Calculated properties

CaAuBi (space group P6_3/mmc) was studied in BEEF-vdW, where its atomic volume equals 29 Å³/atom. As measured, CaAuBi (F-43m) has a volume of 26.80 Å³/atom (diffraction).

YTaN2O (space group Ima2) was studied in PBEsol, where its atomic volume equals 12 Å³/atom.